First-principles data

Formula; Symmetry; Case; Theory; Remark; Computed smallest direct gap [eV]; measured
monoclinic Sr2H4SeS3; Cm; uniaxial [001] strain of -1%; PBE0; -; 5.247; -
tetragonal ScNbO4 (scandium orthoniobate); I41/amd; at the lattice parameters of ScVO4; hybrid DFT (HSE06); -; 5.292; ScNbO4 (P2/c): optical gap 4.8 eV (from a fit with excitons, not a Tauc plot, at room temperature, by diffuse reflectance, on a powder)
rhombohedral Li2MgCdN2; R3m; at the lattice parameters of Li2MgZnN2; r2SCANh; -; 2.096; -
triclinic Zn6S2TeSe3; P1; uniaxial [001] strain of +1.5%; hybrid DFT (HSE06); -; 2.395; -
monoclinic In3GaP3As; Cm; under biaxial strain of +2.4% in the (001) plane; DFT (PBEsol); doubtful: the gap is so narrow that the bands may be crossed or inverted; 0.122; -
AgGaTe2; I-42d; -3% biaxial strain in the (110) plane; DD-r2SCANH; -; 1.430; unstrained AgGaTe2 (I-42d): band gap 1.15 eV
tetragonal InPS4; I-4; -; DFT-LDA; -; 2.329; band gap 3.44 eV
La3H3I2ClBr3; Cm; -; HISS+SOC; -; 4.910; -
trigonal Hf2N2S; P-3m1; 8 GPa; DFT (r2SCAN); -; 2.346; -
GaAlO3; R3c; -; hybrid DFT (HSE06); -; 5.967; GaAlO3 (alloy, R-3c): band gap 6.45 eV (film, XPS energy-loss onset)
triclinic Ba2TlInBr5Cl; P1; at the lattice parameters of Sr2TlInBr5Cl; DD-RSH-CAM; -; 5.054; -
orthorhombic KLiO; Cmce; -; LDA (VWN); -; 2.525; -